Computed values

[r²SCAN+rVV10] BN, atomically thin sheet: electron affinity χ = 0.86 eV
[DFT-PBEsol] Mn6ScSn6 in P6/mmm, spins alternating (0001) planes: average volume per atom = 16.7 Å³ per atom
[SevenNet-l3i5 (machine-learned potential)] GeHfO4 in Cmmm: shear modulus (VRH average) = 107.5 GPa, aggregate Young's modulus Y (VRH) = 275.6 GPa, Poisson's ratio (Hill) = 0.282, aggregate compressional wave velocity VP = 6.748 km/s, vt (polycrystal) = 3.721 km/s, ΘD (elastic) = 551.3 K
[DFT-PBE] NiPt3Pd2Au2 in Fmm2, +2.25% biaxial strain in the (010) plane: average volume per atom = 16.0 Å³ per atom
[DFT-PBEsol] Ca2O5Te in C2/c: ΔHf = -2.26 eV/atom
[HSEsol] BrCsGeI2 in Pmmm, at 1 GPa: calculated smallest direct gap = 2.285 eV
[AM05] GeO8Si2Sn in P1 (remark: doubtful): hole effective mass mh* harmonically averaged over directions = 2.781 m0
[PET-OMat-S+D3(BJ) (machine-learned potential)] Cl8GaTa in P2: ΔHf = -1.53 eV/atom
[DFT-PBEsol] CoCrO4 in Pnma (remark: doubtful: the cells may be in different spin or electronic states, so their differences needn't come from the stated change): average volume per atom = 10.3 Å³ per atom; vs measured: CoCrO4 (Cmcm): volume = 11.92 Å³/atom (diffraction)
[DFT-PBEsol] PdSSe in P21/c, -1.6% biaxial strain in the (010) plane: largest Pd–ligand distance in the first coordination shell = 2.422 Å, lattice strain perpendicular to the (010) planes = 3.425 %
[TPSS] AlC4Nb6Si in P-6m2: DOS within ~0.4 eV of EF = 0.382 states/eV per atom
[LAK] L10-ordered GaMn, +1.5% biaxial strain in the (001) plane: DOS within ~0.2 eV of EF = 0.593 states/eV per atom, average Fermi velocity = 5.082 10⁵ m/s, spin polarization ratio near the Fermi energy = -22.96 %, largest local spin magnetic moment μ_spin = 3.238 μB
[DFT (LDA)] TiO2 in Pca21, at 6 GPa (remark: doubtful: it includes the strain energy of another functional's geometry): enthalpy relative to the fluorite phase = -183.4 meV/atom
[DFT (LDA)] rock-salt TiN in Fm-3m: DOS within ~0.2 eV of EF = 0.391 states/eV per atom, average Fermi velocity = 7.486 10⁵ m/s
[DFT-PBEsol] Ni3O5Zn2 in R-3m, spins alternating (11-20) planes (remark: doubtful: the cell isn't fully relaxed): largest local spin magnetic moment μ_spin = 1.452 μB
[rSCAN] BrCrS in Pmmn, +1.6% uniaxial strain along [001]: calculated energy gap = 0.67 eV; vs measured: unstrained BrCrS (Pmmn): optical gap = 1.34 eV (295 K, exciton resonance from polarised reflectance)
[LAK] GeSi3TaTi3 in Pmm2: calculated energy gap = 0.00 eV
[MACE-MPA-0 (machine-learned potential)] ilmenite CoMnO3, +1.6% biaxial strain in the (0001) plane (remark: not the ground state): elastic strain energy = 4.882 meV/atom, ⟨σ∥⟩ (tension positive) = 4.639 GPa
[LDA (VWN)] MoReS4, atomically thin sheet, +4% biaxial strain in its plane: DOS within ~0.2 eV of EF = 0.440 states/eV per atom
[DFT-PBE] C3GeSi4 in Cm, -4.5% uniaxial strain along [100]: DOS within ~0.2 eV of EF = 0.111 states/eV per atom, elastic strain energy = 23.56 meV/atom, uniaxial stress σ (positive in tension) = -12.66 GPa
[DFT-r2SCAN] Si4TaTi in F222 (remark: doubtful: it includes the strain energy of another functional's geometry): ΔHf = -0.48 eV/atom
[PET-OMAD-S (machine-learned potential)] O6Si2Zr in C222: average volume per atom = 17.1 Å³ per atom
[DFT-PBEsol] ordered In0.5Sc0.5N in R3m, on the lattice of InGaN2: mean NN distance = 2.039 Å, avg. NN distance at the Sc site (4 neighbors) = 2.029 Å
[DFT (LDA)] V2SSe3 in P3m1, -2% biaxial strain in the (0001) plane (remark: doubtful): average volume per atom = 17.6 Å³ per atom